DFT results

crystal, symmetry, system, functional, remark, result, observed
NbTa₃O₁₀, Cm, "+1.5% biaxial strain in (100), no Poisson relaxation", PET-OMat-S (machine-learned potential), -, "energy relative to the unstrained cell 10.19 meV/atom; mean in-plane stress, positive in tension 7.393 GPa", -
Ge₂SbScSe₅, -, "freestanding sheet, isotropic in-plane strain of +2%", PET-OMAD-S (machine-learned potential), -, "energy relative to the unstrained cell 4.792 meV/atom; mean in-plane stress, positive in tension 2.504 N/m", -
4H-zinc sulfide, -, -, DFT (LDA), without LO-TO splitting, top optical phonon 370 cm-1, ZnS (F-43m): highest zone-centre phonon 277 cm⁻¹ (Raman scattering at room temperature)
NbWIr6, P-6m2, -, rSCAN, -, density of states within about 0.2 eV of the Fermi level 0.434 states/eV per atom, -
In2GaAlN4, Pm, -, GFN1-xTB (tight binding), -, volume 14.9 Å³/atom, -
NbTaLi₂O₆, R3, -, DFT-PBE, -, lattice constant a 5.187 Å; lattice constant c 13.96 Å; density 5.878 g/cm³; mean distance to the nearest neighbour 1.940 Å, -
WInO₃, Pm3̄m, uniaxial [001] strain of -1.5%, PET-OMat-S (machine-learned potential), -, volume 13.4 Å³/atom, -
Sc4GaN5, R-3m, -, PET-OMAD-S (machine-learned potential), without LO-TO splitting, top optical phonon 661 cm-1, -
ZnSn₂MgO₄, Pmmm, -, DFT-PBE, -, energy of formation -1.22 eV/atom, -
Sn₂Hf₄SiGeO₁₆, P4̄m2, uniaxial [110] strain of +1.6%, HSE06@PBE, -, computed band gap 5.00 eV, -
Ga3AlN4, Cm, "+2% biaxial strain in the (001) plane, other dimensions held", GFN1-xTB (tight binding), -, "energy relative to the unstrained cell 6.939 meV/atom; mean in-plane stress, positive in tension 4.133 GPa", -
CuAl₂, I4/mmm, pressure: 12 GPa, DFT-PBEsol, without LO-TO splitting, top optical phonon 335 cm-1, -
cubic perovskite lead metastannate, -, -, GW (G0W0@PBE), -, computed band gap 2.18 eV, "PbSnO3 (Fd-3m): band gap 2.8 eV (powder, UV-vis diffuse reflectance)"
Al₉Ni, P6̄m2, -, DFT-PBEsol, -, computed band gap 0.00 eV, -
AuAs₃, P4/mmm, -, DFT-PBE, -, energy of formation 0.18 eV/atom, -
VTiZrN₃, P3̄m1, "P3̄m1 ordering, 0% unlike pairs", DFT-PBE, -, volume 10.1 Å³/atom, -